DFT results

ScInN2 (space group Pmn21) / DFT-r2SCAN / cell length a: 3.502 Å / unit cell dimension b: 6.940 Å / lattice parameter c: 4.934 Å
rhombohedral GeSe / rev-vdW-DF2 / cell length a: 3.956 Å / lattice parameter c: 10.20 Å / volumetric mass density: 5.462 g/cm3 / mean nearest-neighbour (NN) spacing: 2.670 Å / mean interlayer distance: 3.400 Å; vs measured: c = 10.01 Å (powder XRD); GeSe (orthorhombic, Pnma): density 5.6 g/cm³ (298 K)
Sn6CuAu5 (space group P-3m1, trigonal) / DFT-PBE / cell length a: 4.383 Å / lattice parameter c: 16.64 Å / volumetric mass density: 10.56 g/cm3 / mean nearest-neighbour (NN) spacing: 2.800 Å / minimum distance between any two atoms: 2.615 Å
SnPbS2 (space group R-3m, rhombohedral) / DFT-PBE / cell length a: 4.185 Å / lattice parameter c: 20.51 Å
tetragonal TiCaO3 / DFT-r2SCAN / cell length a: 5.372 Å / lattice parameter c: 7.794 Å / volumetric mass density: 4.014 g/cm3 / mean nearest-neighbour (NN) spacing: 2.046 Å / average nearest-neighbor distance around Ca (CN = 8): 2.560 Å; vs measured: a = 5.498, c = 7.783 Å (298 K, diffraction); TiCaO3 (perovskite, Pnma): density 4.01 g/cm³ (specific gravity)
Mg3SSeTe (space group Imm2), As substituting for S, 1 in 5 / DFT-r2SCAN / cell length a: 4.319 Å / unit cell dimension b: 4.321 Å / lattice parameter c: 17.69 Å / mean dopant–neighbour distance over the 4 closest atoms: 2.638 Å / change in average atomic volume: 1.311 %
AlBAs2 (space group P-4m2) / DFT-PBE / cell length a: 3.684 Å / lattice parameter c: 5.463 Å
ordered SnS1.5Te0.5 (space group P3m1, trigonal) / PBE+D3(BJ) / cell length a: 3.749 Å / lattice parameter c: 11.95 Å
cubic Laves phase Ni2Zr, Sc dopant on a Zr site, 25% Sc doping / DFT-PBEsol / cell length a: 6.854 Å / mean dopant–neighbour distance over the 16 closest atoms: 2.871 Å / change in average atomic volume: -0.709 %
marcasite-type RuP2 / DFT-PBEsol / cell length a: 5.102 Å / unit cell dimension b: 5.869 Å / lattice parameter c: 2.862 Å / volumetric mass density: 6.318 g/cm3 / mean nearest-neighbour (NN) spacing: 2.270 Å / minimum distance between any two atoms: 2.238 Å; vs measured: a = 5.117, b = 5.891, c = 2.871 Å (diffraction, on the paper's own axes), density 6.26 g/cm³ (loellingite, 298 K)
Hf3Zr2Se10 (space group P-3m1) / PBE+D3(BJ) / cell length a: 3.728 Å / lattice parameter c: 30.32 Å
AgLiSe (space group P21, monoclinic) / DFT-PBEsol / cell length a: 4.114 Å / unit cell dimension b: 7.873 Å / lattice parameter c: 6.760 Å / volumetric mass density: 5.881 g/cm3 / mean nearest-neighbour (NN) spacing: 2.636 Å / conventional unit-cell parameter β: 91.55 degrees
Sb2WO6 (space group P-1), N substituting for O (site 12 of 12), 1 in 24 / DFT-PBEsol / cell length a: 7.425 Å / unit cell dimension b: 7.462 Å / lattice parameter c: 10.37 Å / d_avg (doped site to nearest atom): 1.800 Å / change in average atomic volume: -0.507 %
CrSiTe3 (space group R-3, rhombohedral), I dopant on a Te site, 1/18 substitution / PBE+D3(BJ) / cell length a: 6.763 Å / lattice parameter c: 19.85 Å / mean dopant–neighbour distance over the 3 closest atoms: 2.750 Å / change in average atomic volume: 0.129 %
CrB (space group Cmcm, orthorhombic), O dopant on a B site, 1/12 substitution / DFT-PBEsol / cell length a: 2.879 Å / unit cell dimension b: 7.955 Å / lattice parameter c: 2.880 Å / mean dopant–neighbour distance over the 2 closest atoms: 1.871 Å / change in average atomic volume: 1.296 %
Al4P3As (space group I-42m), Sn substituting for As, under -0.5% of biaxial strain in the (001) plane, 1 in 4 / DFT-PBEsol / cell length a: 5.495 Å / lattice parameter c: 11.27 Å / mean dopant–neighbour distance over the 4 closest atoms: 2.608 Å / change in average atomic volume: 1.580 %